Calculated properties

With LAK, we obtain for rhombohedral Fe$_6$LiGe$_4$ in R$\bar{3}$m, rhombohedral an electronic DOS in a window of about ±0.4 eV centered on the Fermi energy of 0.354 states/eV per atom, a spin polarization near E$_F$ of -11.59 % and a largest single-site spin moment (m$_{max}$) of 2.591 μB.
Calculations on trigonal ordered GaSe$_{0.5}$S$_{0.5}$ in P$\bar{3}$m1, trigonal with HSE06@PBE yield a calculated largest energy gap near the Fermi level of 1.955 eV and a calculated gap between the highest occupied and lowest unoccupied levels of 1.955 eV.
With DFT (PBEsol), we obtain for the (11$\bar{2}$0) face of hR6-CaSi$_2$ (7.7 Å slab) a γ$_{surf}$ of 1.0 J m-2.
Calculations on the (100) face of tetragonal Zn$_2$CdS$_3$ in I$\bar{4}$m2, tetragonal (7.9 Å slab) with DFT (PBE) yield an average nearest-neighbor distance of 2.347 Å, a geometric slab thickness excluding atomic radii of 6.360 Å and a min. internuclear distance of 2.299 Å.
Calculations on trigonal Cu$_2$Cs$_6$SO in P$\bar{3}$m1, trigonal with DFT (PBEsol) yield a V/N of 46 Å^3/atom.
With HSE06@PBE, we obtain for a neutral Se-on-S antisite defect (next to 1 Hg and 3 Zn) in monoclinic ordered Hg$_{0.4}$Zn$_{0.6}$S$_{0.8}$Se$_{0.2}$ in Cm, monoclinic (periodic cell with 30 atoms) a calculated largest energy gap near the Fermi level of 1.274 eV and a calculated gap between the highest occupied and lowest unoccupied levels of 1.274 eV.
Calculations on the (001) surface of δ′-Ti2N in I41/amd (4.4 Å film) with DFT (PBEsol) yield an average nearest-neighbor distance of 2.076 Å, a geometric slab thickness excluding atomic radii of 2.509 Å and a min. internuclear distance of 2.072 Å.
Calculations on trigonal MgGeN$_2$ in P3m1, trigonal with SevenNet-0 (machine-learned potential) yield a V/N of 12 Å^3/atom.
With DFT (PBEsol), we obtain for V2MnGaO6 in R3 an electronic DOS in a window of about ±0.4 eV centered on the Fermi energy of 0.446 states/eV per atom, a spin polarization near E$_F$ of 92.16 % and a largest single-site spin moment (m$_{max}$) of 4.106 μB.
With SCAN, we obtain for a neutral B vacancy in AlB2-type HfB2 in P6/mmm (24-atom cell, B-rich) (remark: doubtful: it includes the strain energy of another functional's geometry) a formation enthalpy of 3.8 eV.
As measured, Mg0.2Zn0.8O (wurtzite, P63mc) has a band gap of 3.58 eV (film, 300 K, UV-Vis transmittance and reflectance). With r²SCAN+rVV10, we obtain for Sn replacing Zn (site 2 of 2) in tetragonal ordered Mg$_{0.2}$Zn$_{0.8}$O in I4/mmm, tetragonal (sublattice concentration 1/20) a calculated largest energy gap near the Fermi level of 1.045 eV and a calculated gap between the highest occupied and lowest unoccupied levels of 0.954 eV.
With DFT (PBEsol), we obtain for monoclinic Al$_3$Ga$_4$As$_7$ in Cm, monoclinic a cell parameter a of 6.967 Å, a length of lattice vector b of 4.022 Å and a lattice constant c of 23.10 Å.
With r2SCAN meta-GGA, we obtain for WCrN2 in P3m1 (remark: doubtful) an electronic DOS in a window of about ±0.4 eV centered on the Fermi energy of 0.556 states/eV per atom.
Calculations on the (11-20) surface of α-NiS in P63/mmc (3.4 Å film) with DFT-LDA yield an electronic DOS in a window of about ±0.4 eV centered on the Fermi energy of 1.033 states/eV per atom.
Calculations on the (11$\bar{2}$0) face of trigonal Al$_3$PAs$_2$ in P3m1, trigonal (5.9 Å slab) with DFT (PBEsol) yield an average nearest-neighbor distance of 2.397 Å, a geometric slab thickness excluding atomic radii of 4.502 Å and a min. internuclear distance of 2.328 Å.
Calculations on the (0001) surface of ScInO3 in R-3 (4.8 Å film) with r2SCAN meta-GGA yield a calculated minimum direct band gap of 2.569 eV.
Calculations on monoclinic ordered In$_{0.5}$Ga$_{0.5}$AlO$_3$ in Cm, monoclinic with SevenNet-0 (machine-learned potential) yield a Hill-averaged shear modulus G$_H$ of 57.53 GPa, a Young's modulus E in the Hill approximation of 152.8 GPa, a max. Γ phonon freq. (computed cell) of 726.4 cm^-1, a mixing energy relative to GaAlO$_3$ and InAlO$_3$ in the Cm structure of -30.12 meV/atom, a Poisson's ratio (Hill) of 0.328 and an isotropic aggregate V$_P$ of 6.721 km/s.
With DFT (PBEsol), we obtain for the (110) face of tetragonal NiPtGeSi in P4mm, tetragonal (9.4 Å slab) a γ$_{surf}$ of 0.9 J m-2.
Calculations on the neutral Rb self-interstitial in K2PtCl6-type WRb$_2$Cl$_6$ (periodic cell with 36 atoms) with r2SCAN meta-GGA yield a largest host-atom relaxation distance of 1.959 Å.
With HSE06@PBE, we obtain for trigonal GeBrI in P3m1, trigonal a calculated band gap E$_g$ of 2.8 eV.
Calculations on the (11$\bar{2}$0) face of trigonal ordered In$_{0.5}$Al$_{0.5}$Sb in P3m1, trigonal (6.8 Å slab) with DFT (PBEsol) yield a calculated band gap E$_g$ of 0.5 eV.
Calculations on the (11$\bar{2}$0) face of hexagonal HfSi in P6$_3$/mmc, hexagonal (7.5 Å slab) with DFT (PBE) yield a calculated band gap E$_g$ of 0.0 eV.
With DFT (PBEsol), we obtain for a neutral Pb vacancy defect (site 2 of 5) in triclinic SnPb$_5$S$_4$Se$_2$ in P1, triclinic (pure-element reservoirs, 36-atom supercell) (remark: doubtful) a formation enthalpy of 1.6 eV.
Calculations on rhombohedral Zr$_3$CN in R$\bar{3}$, rhombohedral with DFT (PBEsol) yield a V/N of 15 Å^3/atom.